Computed values

- EuZn2P2 (space group P-3m1): r²SCAN+D4 lattice constant a 4.044 Å, unit cell dimension c 6.857 Å [measured: a = 4.085, c = 7.002 Å (trigonal anti-La2O3 (CaAl2Si2) type, single crystal, 213 K, single-crystal X-ray diffraction)]
- magnesite (MgCO3) (space group R-3c): r²SCAN+rVV10 lattice constant a 4.626 Å, unit cell dimension c 14.848 Å [measured: a = 4.633, c = 15.016 Å (magnesite, synthetic)]
- D024 ZrPd₃ (space group P6₃/mmc): optB86b-vdW lattice constant a 5.640 Å, unit cell dimension c 9.268 Å [measured: a = 5.612, c = 9.235 Å]
- monoclinic P₂Se₅ (space group P2₁/c): r²SCAN+D3 lattice constant a 6.958 Å, b 20.425 Å, unit cell dimension c 5.778 Å, lattice parameter β 113.90 deg
- Ag2PdO2 (space group Immm): DFT-LDA lattice constant a 2.941 Å, b 4.445 Å, unit cell dimension c 9.749 Å [measured: a = 3.008 Å (X-ray powder diffraction, on the paper's own axes)]
- NaBrO3 (space group P213): r2SCAN meta-GGA lattice constant a 6.660 Å [measured: a = 6.69 Å (NaClO3 type)]
- C-type Sc₂O₃: r2SCAN meta-GGA lattice constant a 9.848 Å [measured: a = 9.843 Å (diffraction)]
- tetragonal Ba₃InS₄Cl (space group I4/mcm): B3LYP lattice constant a 8.572 Å, unit cell dimension c 14.671 Å [measured: a = 8.361, c = 14.381 Å (296 K, diffraction)]
- phenacite-type Ge₃N₄: r²SCAN0 lattice constant a 7.990 Å, unit cell dimension c 3.061 Å [measured: a = 8.038, c = 3.074 Å (β)]
- rock-salt NaBr (space group Fm-3m): r²SCAN+D3 lattice constant a 5.887 Å [measured: a = 5.973 Å (diffraction)]
- 1T-GeI₂: RPBE (remark: it relaxed far from the starting structure) lattice constant a 4.390 Å, unit cell dimension c 8.749 Å [measured: a = 4.245 Å (CdI2 type)]
- Sr4V2O4(Se2O5)(SeO3)4 (space group Fdd2): rev-vdW-DF2 lattice constant a 12.181 Å, b 25.122 Å, unit cell dimension c 12.795 Å [measured: a = 12.158, b = 25.161 Å (single crystal, 296 K, single-crystal X-ray diffraction, on the paper's own axes)]
- orthorhombic Bi₂Ga₄O₉ (space group Pbam): vdW-DF2 lattice constant a 8.176 Å, b 8.622 Å, unit cell dimension c 6.106 Å [measured: a = 7.93, b = 8.31, c = 5.92 Å (diffraction, on the paper's own axes)]
- paraelectric SbSI: optB86b-vdW lattice constant a 8.527 Å, b 4.081 Å, unit cell dimension c 10.258 Å [measured: a = 8.533, b = 4.104, c = 10.142 Å (powder, 300 K, synchrotron XRD, on the paper's own axes)]
- CuMnO2 (space group C2/m): r2SCAN meta-GGA lattice constant a 5.595 Å, b 2.872 Å, unit cell dimension c 5.872 Å, lattice parameter β 103.89 deg [measured: a = 5.592, b = 2.883, c = 5.892 Å (on the paper's own axes)]
- Be4B (space group P4/nmm): DFT (PBE) lattice constant a 3.349 Å, unit cell dimension c 7.000 Å [measured: a = 3.369, c = 7.05 Å (diffraction)]